Calculated properties

| formula | symmetry | method | result | experiment |
|---|---|---|---|---|
| orthorhombic PtAu2In6 | Immm, #71 | r²SCAN | color coordinate L* 80; redness (a*) 1; colour coordinate b* -13; CIELAB chroma C* 13 | - |
| Au4Zn3In | Pmma | r²SCAN | ε2^inter(3 eV) 6.6; ε2^inter(5 eV) 3.0 | - |
| scheelite-type NaIO4 | I41/a, #88 | r²SCAN | I quadrupolar coupling magnitude 25.7 MHz; highest zero-field quadrupole resonance frequency of the I nuclei 7.71 MHz; electric field gradient (EFG) Vzz at oxygen nuclei 19.1 ×10²¹ V/m²; asymmetry parameter of the electric field gradient at O 0.07; O quadrupolar coupling magnitude 11.8 MHz; highest zero-field quadrupole resonance frequency of the O nuclei 3.54 MHz | NQR frequency 13.285 MHz (for I, for ¹²⁷I, at 18 K, by nuclear quadrupole resonance) |
| monoclinic BaScO(AsO4) | C2/c, #15 | r2SCAN shifted to the HSE06 gap | refractive index n for 589 nm light polarised nearly normal to the b–c plane 1.78; refractive index along the b axis at 589 nm 1.84; principal refractive index at 589 nm (axis inclined 6° to c) 1.92 | - |
| HfPd5Sn | P4/mmm | r²SCAN | n(Hf 5d) per atom summed over filled states 2.7; mean energy of the filled hafnium 5d states measured from the Fermi level -3.81 eV; n(Pd 4d) per atom summed over filled states 9.3; mean energy of the filled palladium 4d states measured from the Fermi level -3.74 eV; n(Sn 5s) per atom summed over filled states 1.4; mean energy of the filled tin 5s states measured from the Fermi level -8.44 eV | - |
| hexagonal Hf4InC3 | P63/mmc, #194 | r²SCAN | n(Hf 5d) per atom summed over filled states 2.8; n(In 5s) per atom summed over filled states 1.1; mean energy of the filled indium 5s states measured from the Fermi level -5.49 eV; n(In 5p) per atom summed over filled states 2.3; mean energy of the filled indium 5p states measured from the Fermi level -2.62 eV; n(C 2p) per atom summed over filled states 3.3 | - |
| tetragonal Mg2Rh5B3 | P4/mbm, #127 | r²SCAN | Rh 4d partial density of states at the Fermi level per eV per Rh atom 0.32; B 2p partial density of states at the Fermi level per eV per B atom 0.18 | - |
| hexagonal Zr4InGeC2 | P-6m2, #187 | r²SCAN | Ge quadrupolar coupling magnitude 107 MHz; highest zero-field quadrupole resonance frequency of the Ge nuclei 17.8 MHz; electric field gradient (EFG) Vzz at carbon nuclei 0.13 ×10²¹ V/m²; asymmetry parameter of the electric field gradient at C 0.00 | - |